Computed values

cesium actinium vanadium oxide Cs3AcV2O8 in P-3m1, trigonal
functional: r2SCAN meta-GGA
energy of formation: -2.77 eV per atom

intermetallic TiV2Sn in Fm-3m, cubic
functional: r2SCAN meta-GGA
net moment: 0.00 μB per atom

CsBe2Br2F3 in P-3m1, trigonal
functional: HSE06 hybrid DFT
calculated least direct gap: 6.13 eV
density: 2.87 g/cm³
energy above competing phases: 33 meV/atom

intermetallic LiCeBi2 in P4/nmm, tetragonal
functional: r2SCAN meta-GGA
energy of formation: -0.82 eV per atom

GdTi2B6 in P6/mmm
functional: r2SCAN meta-GGA
net moment: 0.80 μB per atom

Sr3Co2O5I2 in C2/m, monoclinic
functional: r2SCAN meta-GGA
net moment: 0.00 μB per atom

CsLiSiF6 in P3m1
functional: r2SCAN0
energy of formation: -3.43 eV per atom

beryllium gold chromium oxide Be2AuCrO4 in R-3m, rhombohedral
functional: r2SCAN+U
net moment: 0.00 μB per atom

strontium beryllium nitride SrBe5N4 in I-4, tetragonal
functional: r2SCAN meta-GGA
net moment: 0.00 μB per atom

terbium iron hydride TbFeH3 in Pm-3m, cubic
functional: DFT (PBE)
energy of formation: -0.40 eV per atom

NaZnN in P63/mmc
functional: r2SCAN meta-GGA
volume: 13.5 Å³ per atom

MgZr3 in Pm-3m
functional: r2SCAN meta-GGA
bulk modulus: 80 GPa

potassium gold sulfide KAuS in Cmcm, orthorhombic
functional: DFT (PBE)
energy of formation: -0.78 eV per atom

Na3LuF6 in R-3
functional: r2SCAN meta-GGA
density: 4.04 g/cm³
energy above competing phases: 55 meV/atom
cohesive energy: 4.78 eV/atom

iron(II) oxide (FeO) in I41/acd, tetragonal
functional: r2SCAN+U
energy of formation: -1.38 eV per atom
experiment: FeO (Fm-3m): formation enthalpy = -272 kJ/mol (powder, tabulated thermochemical value)

rhodium arsenide Rh12As7 in P-6, hexagonal
functional: DFT (PBE)
calculated band gap: 0.00 eV

MnI2 in R-3m
functional: r2SCAN+rVV10
energy of formation: -0.81 eV per atom
experiment: MnI2 (P-3m1): formation enthalpy = -59.3 kcal/mol (298 K)

MnNiPt in Pmma
functional: DFT (PBE)
density: 12.78 g/cm³
energy above competing phases: 40 meV/atom
cohesive energy: 5.01 eV/atom
states at Fermi level: 0.84 per eV per atom

intermetallic ThMn4Al8 in I4/mmm, tetragonal
functional: r2SCAN meta-GGA
net moment: 0.00 μB per atom

cadmium germanium nitride (CdGeN2) in I-42d, tetragonal
functional: an optimally tuned hybrid (PBE-based, with a spin-orbit correction)
calculated excess of the least direct gap over the band gap, by the optimally tuned hybrid: 0.00 eV

copper vanadium oxide CuVO3 in P21/m, monoclinic, NSP calculation
functional: r2SCAN meta-GGA
volume: 11.4 Å³ per atom

tungsten pentaboride (WB5) in P-6m2, hexagonal
functional: r2SCAN meta-GGA
net moment: 0.00 μB per atom

intermetallic CrCoPt2 in P4/mmm, tetragonal
functional: r2SCAN meta-GGA
largest atomic moment: 3.17 μB
magnetisation: 0.25 T
size of the spin polarisation at Fermi level: 78 %
lead of parallel spins over the best other order: -153 meV per magnetic atom

calcium nickel oxide Ca2Ni5O8 in Immm, orthorhombic
functional: r2SCAN+U
density: 5.33 g/cm³
energy above competing phases: 265 meV/atom
states at Fermi level: 0.43 per eV per atom